Computed values

## FeNi<sub>2</sub> (Immm, #71)
DFT (r2SCAN) results
magnetic moment: 1.40 μB/atom
measured: FeNi2 (alloy, Fm-3m): saturation moment per atom = 1.444 μB (2 K, SQUID)

## VSe<sub>2</sub>I<sub>2</sub> (C2/m, #12), (021) surface
r2SCAN+rVV10 results
surface energy: 0.19 J/m2

## Ag3InGa2Te6 (I-4)
HSE06+D3 results
calculated least direct gap: 1.31 eV
calculated band gap with spin-orbit coupling: 1.08 eV
density: 6.15 g/cm³
energy above competing phases: 1 meV/atom

## Ta<sub>5</sub>Si<sub>3</sub>N (P6<sub>3</sub>/mcm, #193)
DFT (r2SCAN) results
formation energy: -0.75 eV/atom

## Li<sub>3</sub>BS<sub>3</sub> (Pnma, #62)
hybrid DFT (HSE06) results
formation energy: -1.14 eV/atom

## TaWN<sub>2</sub> (P-6m2, #187)
DFT (r2SCAN) results
density: 15.58 g/cm³
energy above competing phases: 209 meV/atom
cohesive energy: 7.10 eV/atom
states at Fermi level: 0.41 per eV per atom

## Cs<sub>2</sub>TiAs<sub>2</sub>O<sub>8</sub> (Pnma, #62), (100) surface
the study of adsorption in HSE06 (starting from r2SCAN's structures) results
adsorption energy of H by HSE06: 0.00 eV

## Li<sub>3</sub>CuMg<sub>8</sub>In<sub>4</sub>S<sub>16</sub> (Cm, #8)
DFT (r2SCAN) results
volume: 22.6 Å³/atom

## (NH<sub>4</sub>)<sub>8</sub>Sn(TeBr<sub>6</sub>)<sub>3</sub>Br<sub>6</sub> (Pm-3m, #221)
HSE06+D3 results
volume: 17.2 Å³/atom

## HgV<sub>2</sub>O<sub>6</sub> (Pbcn, #60)
hybrid DFT (HSE06) results
calculated band gap: 3.42 eV

## Mo<sub>11</sub>NiSi<sub>24</sub> (P1, #1)
hybrid DFT (HSE06) results
calculated band gap: 0.26 eV

## Zn2TeSe (P-4m2), Bi on Te's site
r2SCAN+rVV10, against HSE06's band edges results
defect's acceptor level, above the valence-band top: 0.89 eV
defect's deepest level, from the nearer band edge: 0.89 eV

## NaIrSe<sub>2</sub> (P-3m1, #164), (0001) surface
r2SCAN+rVV10 results
remark: may be polar
surface energy: 1.11 J/m2

## rhombohedral Al4C3 (R-3m)
hybrid DFT (HSE06) results
calculated least direct gap: 2.90 eV

## TaW<sub>7</sub> (P4/mmm, #123), H interstitial (H<sub>i</sub>)
DFT (r2SCAN) results
binding energy of one added H atom: -0.60 eV
volume that one added H atom takes up: 2.8 Å³
change of the cell's net moment with one H atom added: 0.00 μB

## Sc<sub>4</sub>GeTe<sub>3</sub> (P6<sub>3</sub>/mmc, #194)
DFT (r2SCAN) results
magnetic moment: 0.00 μB/atom